Simulation summary

According to PBE0, CdMnSe2 in R3m (remark: not the ground state) has a net moment of 1.25 μB/atom.

According to revPBE, As2Ga3P in Imm2 has a mean electron mass of 0.07 m_e.

According to DFT (r2SCAN), thiospinel magnesium thiochromite has a volume of 18.8 Å³/atom.

According to DFT-PBEsol, LaCuS2 in P21/c (at 4 GPa) has a volume of 18.9 Å³/atom. When LaCuS2 (P21/c) at ambient pressure is measured, the volume is 20.86 Å³/atom (diffraction).

At the DFT-PBE level, a sheet of WTe2 (+3% uniaxial strain along a shortest lattice vector, other dimensions held) shows an ionization energy of 4.76 eV.

According to DFT (LDA), Ge6SiSn5 in P3m1 (under biaxial strain of -3% in the (11-20) plane) (remark: doubtful) has an energy relative to the unstrained cell of 19.23 meV/atom.

According to GW (G0W0@PBE), Si3Sn in P-4m2 (+0.75% [110] uniaxial strain) has a calculated smallest direct gap of 0.847 eV.

According to MS2, Re6InGeC2 in P4/mmm has a density of states within about 0.2 eV of the Fermi level of 0.936 states/eV per atom.

At the PET-OMat-S (machine-learned potential) level, ISbSn2 in P3m1 shows an energy of formation of -0.17 eV/atom.

At the PBE+D3(BJ) level, bismuth antimonide in P6_3mc shows an energy of formation of 0.21 eV/atom.

According to MEAM (force field), rock-salt TiN in Fm-3m (+1% biaxial strain in the (001) plane) (remark: without LO-TO splitting) has a top optical phonon of 497 cm-1.

At the DFT-PBEsol level, Ir2PtNiSi4 in Pm shows a shortest distance from Si to its first shell of neighbours of 2.354 Å and a longest distance from Si to its first shell of neighbours of 2.800 Å.

According to r²SCAN+rVV10, TaReS2Se2 in P3m1 has a lattice constant a of 3.358 Å, a lattice constant c of 12.30 Å, a density of 8.140 g/cm³ and a mean distance to the nearest neighbour of 2.469 Å.

At the PET-OMat-S (machine-learned potential) level, FeGa2Ru in P4/mmm (under an applied pressure of 6 GPa) shows a volume of 12.8 Å³/atom.

According to PET-MAD-S 1.6 (machine-learned potential), BaPt10Sr in P6/mmm (under biaxial strain of -2% in the (0001) plane) has an energy relative to the unstrained cell of 11.68 meV/atom and a mean in-plane stress, positive in tension of -5.141 GPa.

At the DFT-PBEsol level, α-molybdenum trioxide shows a calculated smallest direct gap of 2.550 eV. Experimentally, MoO3 (orthorhombic alpha-MoO3, Pnma) has a smallest direct gap of 3.2 eV (nanostructure, diffuse reflectance spectroscopy).